Pt₃S₄Te₂ in #12 by PBEsol => average volume per atom 20.4 Å³/atom
ZrNbNiP in #11 by r2SCAN+rVV10 => average volume per atom 15.4 Å³/atom
Sc₂In₂GaN₅ in #71 by r2SCAN+rVV10 => average volume per atom 11.5 Å³/atom
BaIrSnGe in #129 by PET-MAD-S 1.6 (machine-learned potential) => average volume per atom 27.2 Å³/atom
mercury monoxide in #5 by r2SCAN+D3(BJ) => average volume per atom 16.2 Å³/atom [experiment: HgO (Imm2): volume = 16.13 Å³/atom (diffraction)]
Au₃Sn₂Bi in #11 by r²SCAN => average volume per atom 23.9 Å³/atom
BaCaCo5Ge4 in Cm by PBEsol => average volume per atom 17.0 Å³/atom
1T-niobium(IV) sulfide in #164 by r2SCAN+D3(BJ) => average volume per atom 19.2 Å³/atom
Ti₇Fe₅Co in #8 by PBEsol => average volume per atom 13.2 Å³/atom
Zr₂TiSe₃Te₃ in #8 by r2SCAN+rVV10 => average volume per atom 27.4 Å³/atom
Pb2O3 in Pnma by SevenNet-l3i5 (machine-learned potential) => average volume per atom 15.8 Å³/atom [experiment: Pb2O3 (P21/c): volume = 15.28 Å³/atom (diffraction)]
Sn2ZnO3 in Pmmn by r2SCAN+D3(BJ) => average volume per atom 17.0 Å³/atom
TaTi₂SiC₄ in #156 by r²SCAN => average volume per atom 12.7 Å³/atom
Hf2TaAg in Ama2 by r²SCAN => average volume per atom 19.4 Å³/atom
Ca₃La₄ in #139 by PBEsol => average volume per atom 36.9 Å³/atom
MgLa₄Ag₂Zn in #12 by r²SCAN => average volume per atom 28.3 Å³/atom
BaAuFeF₆ in #5 by MACE-MPA-0 (machine-learned potential) => average volume per atom 18.9 Å³/atom
PdNiSn4 in P4/mmm by PBEsol => average volume per atom 21.1 Å³/atom
Cs₂PbSbH in #11 by PBEsol => average volume per atom 38.3 Å³/atom
Ni₂ZnSn₃Pb in #8 by PBEsol => average volume per atom 19.8 Å³/atom
Mg3ZnBi2Sb2N8 in P1 by HSE06 => average volume per atom 14.8 Å³/atom
HfTi4W in Cmmm by HSE06 => average volume per atom 18.0 Å³/atom
SnSi2O6 in C222 by r²SCAN => average volume per atom 16.2 Å³/atom
YRuSn₃ in #107 by r²SCAN => average volume per atom 24.3 Å³/atom